Calculated properties

Compound, Space group, System, experimental value, Theory, Remark, Result
orthorhombic GeS, "Pnma, no. 62", "2D sheet, 1 ML", "GeS (orthorhombic layered, Pnma): ionisation energy = 5.74 eV (XPS)", HSE06@PBE, -, ionization potential 5.43 eV
MgZnO2, -, "(110) film, about 8 Å thick ({100} on the underlying cubic axes)", -, DFT (PBEsol), -, conduction band minimum below the vacuum level 3.32 eV
TiZrCN, "P4/mmm, no. 123", -, -, DFT-LDA, doubtful: it includes the strain energy of another functional's geometry, ΔEf -1.45 eV per atom
zinc-blende CdSe, F-43m, -, CdSe (P63mc): bulk modulus = 53 GPa, PET-OMAD-S+D3(BJ) (machine-learned potential), -, compression modulus 56 GPa